Simulation summary

| crystal | symmetry | case | measured | functional | remark | result |
|---|---|---|---|---|---|---|
| Nb5VAl2 | I4/mmm | - | - | PET-OMat-S (machine-learned potential) | - | Voigt–Reuss–Hill shear modulus 48.71 GPa; E_VRH 131.8 GPa; ω_max(Γ) of the simulation cell 298.3 cm-1; V₃Al–Nb₃Al mixing energy (P4/mmm endmembers as reference) 25.62 meV/atom; Poisson's ratio ν_H in the Hill approximation 0.353; v_L (polycrystal) 5.579 km/s |
| Sr₅CaAg₄Hg₂ | C2/m, #12 | - | - | LDA | - | ΔH_f -0.38 eV per atom |
| Ga5P4Sb | I-4m2 | - | - | PBEsol+D3(BJ) | - | mean atomic volume 21.4 Å³/atom |
| Ta₂Ti₂C₃ | R3m, #160 | - | - | PET-MAD-S 1.6 (machine-learned potential) | doubtful: the cell is unstable against strain in DFT | elastic stiffness coefficient c44 70.04 GPa; Poisson's ratio ν_H in the Hill approximation 0.286; v_L (polycrystal) 5.969 km/s; speed of sound (shear waves, polycrystal) 3.269 km/s; Θ_D (elastic) 474.9 K |
| GdVO4 | P4/nbm | -3% uniaxial strain along [110] | unstrained GdVO4 (I41/a): highest zone-centre phonon = 830 cm⁻¹ (Raman) | MACE-MPA-0+D3(BJ) (machine-learned potential) | without LO-TO splitting | highest phonon wavenumber at q = 0 (without LO–TO splitting) 789 cm-1 |
| Zn4NiAu | P4/mmm | - | - | PBEsol | - | crystallographic density D_x 10.60 g/cc; mean nearest-neighbour distance 2.570 Å; length of lattice vector a 3.063 Å; unit cell dimension c 8.630 Å; mean Zn-site bond distance (CN = 12) 2.717 Å |
| Ga₂AlBP₄ | P3m1, #156 | +3% biaxial strain in (101̄0), no Poisson relaxation | - | DSH | - | calculated energy band gap 1.29 eV |
| MoSi2-type Ti₂Pd | - | - | - | PET-OMAD-S (machine-learned potential) | - | elastic stiffness coefficient c44 85.58 GPa; Poisson's ratio ν_H in the Hill approximation 0.341; v_L (polycrystal) 5.301 km/s; speed of sound (shear waves, polycrystal) 2.602 km/s; Θ_D (elastic) 348.7 K |
| PdSn2 | I4/mcm | - | - | PBEsol | - | mean density of states in a window of roughly ±0.2 eV centred on E_F 0.418 states/eV per atom |
| Ta₂Ir | I4/mmm, #139 | at the lattice parameters of Zr₂Ir | - | r²SCAN+D3(BJ)+SOC | - | mean density of states in a window of roughly ±0.2 eV centred on E_F 1.011 states/eV per atom; mean Fermi speed 3.989 10⁵ m/s |
| RbAgH₂Cl₄ | I222, #23 | at the lattice parameters of RbAgH₂Br₄ | - | HSE06 | - | calculated min. direct gap 4.837 eV |
| Sr2Al3Zn | R-3m | - | - | OFR2 | - | mean density of states in a window of roughly ±0.2 eV centred on E_F 0.547 states/eV per atom |
| Sr2SSe | R-3m | - | - | PBEsol | without LO-TO splitting | highest phonon wavenumber at q = 0 (without LO–TO splitting) 208 cm-1 |
| Zr₃Ga | Pm3̄m, #221 | - | - | r²SCAN | - | mean atomic volume 20.5 Å³/atom |
| VMn₃ | Pm3̄m, #221 | - | - | PBEsol | - | mean atomic volume 11.0 Å³/atom |
| BaSr2Mg | P4mm | - | - | OFR2 | - | calculated energy band gap 0.00 eV |